Computed values

| Compound | Symmetry | Case | Method | Remark | Result | expt. |
|---|---|---|---|---|---|---|
| La2AgGa | Fm-3m | at the lattice parameters of La2AgSi | PBEsol | - | calculated band gap 0.00 eV | - |
| NaLaZr2O6 | R3 | - | PBEsol | - | energy of formation -3.28 eV/atom | - |
| Ba2YAgO4 | P4/mmm | under 10 GPa pressure | HSEsol | - | calculated smallest direct gap 2.913 eV | - |
| Li2MgI4 | Cmmm | - | evGW0@PBEsol | - | calculated band gap 5.15 eV | - |
| UFeGa5 | P4/mmm | +3% uniaxial strain along [110] | PBEsol | doubtful | volume 16.9 Å³/atom | - |
| CaIrAlO6 | P-31c | at the lattice parameters of BaIrAlO6 | PBEsol | doubtful: the gap is so narrow that the bands may be crossed or inverted | calculated smallest direct gap 0.159 eV | - |
| PbS2O8 | C2/m | - | r²SCAN+rVV10 | - | median energy of the optical transitions 6.436 eV | - |
| CO2 | P42/mnm | - | SevenNet-l3i5+D3(BJ) (machine-learned potential) | without LO-TO splitting | top optical phonon 2314 cm-1 | CO2 (alpha-CO2 (cubic), Pa-3): highest zone-centre phonon = 2344 cm⁻¹ (film, 65 K, infrared transmission spectroscopy) |
| Cr2GeN | P63/mmc | - | v2-sregTM | - | net moment 1.07 μB/atom | - |
| In5AlAs3Sb3 | Amm2 | - | AM05 | doubtful: it includes the strain energy of another functional's geometry | energy of formation 0.01 eV/atom | - |
| K2ZrTaN6 | I4/mmm | - | HSEsol | - | calculated band gap 0.00 eV | - |
| In2Ga2B4AsP7 | P1 | P1 atomic arrangement with 26% mixed pairs | GW (G0W0@HSE06) | doubtful: a label or description may not fit the structure that was computed | calculated band gap 1.01 eV | - |
| Ag2UO4 | I4/mmm | - | revTPSS | - | hole mass (harmonic mean over directions) 1.183 m_e | - |
| C4H9PO4S | Pc | - | mBEEF | - | calculated band gap 4.38 eV | - |
| HfSnSe2Te2 | P3m1 | at 3 GPa | r²SCAN+D3(BJ) | - | volume 26.4 Å³/atom | - |
| Mn3Si | Pm-3m | - | r2SCAN | - | energy of formation -0.15 eV/atom | Mn3Si (Fm-3m): formation enthalpy = -114 kJ/mol (298 K) |
| In7P5As2 | I-4m2 | - | MACE-MPA-0+D3(BJ) (machine-learned potential) | - | volume 26.7 Å³/atom | - |
| Zr3As | I-4 | - | r2SCAN | - | volume 20.9 Å³/atom | - |
| RbKNb2O6 | Amm2 | - | SCAN0 | - | calculated smallest direct gap 5.249 eV | - |
| Ga4TaNb3O16 | C2 | - | PBEsol | - | calculated band gap 3.14 eV | - |
| WC | P4/nmm | - | PBEsol | - | bulk modulus 386 GPa | WC (P-6m2): bulk modulus = 411.8 GPa (powder, synchrotron XRD in a diamond anvil cell to 50 GPa) |
| Mg2ZrRh4Ge | P4/mmm | - | MACE-MPA-0 (machine-learned potential) | - | bulk modulus 163 GPa | - |
| PbTiAs2O8 | C2/m | (010) biaxial strain, ε = +1.5% | MGGAC | doubtful | mean electron mass 1.48 m_e | - |
| α-oxygen (O) | - | (100) biaxial strain, ε = -3% | rVV10 | - | mean electron mass 2.19 m_e | - |
| Mn2C | Pnnm | parallel spins | HSE12 | - | calculated band gap 0.00 eV | - |
| higher manganese silicide Mn4Si7 | - | -0.8% axial strain in the [001] direction | PET-OMAD-S (machine-learned potential) | - | volume 11.6 Å³/atom | unstrained Mn4Si7 (P-4c2): volume = 12.16 Å³/atom (diffraction) |
| scheelite-type CaMoO4 | I41/a | +4.5% [110]/[001] shear strain | r2SCAN | - | energy relative to the unstrained cell 3.096 meV/atom; shear stress 1.668 GPa | - |
| NaScAs2O7 | C2 | (001) biaxial strain, ε = -1% | HSE06 | - | longest distance from As to its first shell of neighbours 1.752 Å; strain normal to the (001) plane 0.977 % | - |
| ZrMn2 | Fd-3m | - | HSE06 | - | density of states within about 0.2 eV of the Fermi level 0.233 states/eV per atom; spin polarisation near the Fermi level -14.14 %; largest spin moment on one atom 3.442 μB | - |
| Nb3Mo2Cu | P4/mmm | - | r²SCAN-L | - | density of states within about 0.2 eV of the Fermi level 0.903 states/eV per atom | - |
| Mg3Y3AuSi2 | P-62m | - | r2SCAN | - | bulk modulus 79 GPa | - |
| L12 UIn3 | - | - | PBEsol | not the ground state | density of states within about 0.2 eV of the Fermi level 1.610 states/eV per atom; mean Fermi velocity 1.742 10⁵ m/s; spin polarisation near the Fermi level 67.32 %; shear modulus (Hill average) 45.16 GPa; Young's modulus (Hill average) 113.8 GPa; elastic constant C11 123.4 GPa | - |